Task: estimate the PBEsol result for cubic AlSr2SbO6 (Fm-3m, #225).
Answer: static dielectric constant 19

Q: What does TASK give for monoclinic ordered Ga0.4Al0.6As0.2Sb0.8 (Cm, #8)?
A: The theoretical lowest direct band-gap energy E_dir is 1.281 eV.

Q: What does EAM (force field) give for orthorhombic NiFe7 (Cmmm, #65)?
A: The atomic volume is 12 Å³/atom.

Task: estimate the PBEsol result for monoclinic HfLi2Ba2S5 (C2/m, #12).
Answer: average electron effective mass 0.43 m_e

When Cu6GeWSe8 (hexagonal) is measured, the band gap is 1.59 eV (polycrystal).
Q: What does HSE06 give for Cu6GeWSe8 (F-43m)?
A: The theoretical energy band gap is 1.0 eV.

Q: What does PBEsol give for TlF (Fm-3m)?
A: The orientationally averaged effective hole mass (harmonic average) is 0.436 m_e.

Task: estimate the DSH result for orthorhombic ScSF (Pmmn, #59).
Answer: theoretical energy band gap 3.5 eV

Experimentally, OsBaF6 (R-3) has a = 7.329, c = 7.266 Å (single crystal, 100 K, single-crystal X-ray diffraction).
Task: estimate the PBEsol result for rhombohedral OsBaF6 (R-3, #148).
Answer: lattice parameter a 7.428 Å, lattice parameter c 7.202 Å, crystallographic density Dx 6.393 g/cc and avg. NN distance rNN 2.052 Å